Simulation summary

formula	space group	system	method	average volume per atom [Å3/atom]	experiment
Zn₄Ni₂ScY₅	C2/m, No. 12	-	PET-OMAD-S (machine-learned potential)	20.1	-
AlNb₄	Fmmm, No. 69	ε_[001] = +0.75%, uniaxial	r2SCAN	17.6	-
titanite-type CaGe₂O₅	C2/c, No. 15	(100) biaxial strain, ε = -1.2%	rigid-ion Morse (force field)	11.6	unstrained CaGe2O5 (P1): volume 11.28 Å³/atom (diffraction)
Ti₂Si₅C₇	R3m, No. 160	(0001) biaxial strain, ε = -0.75%	PBEsol	10.9	-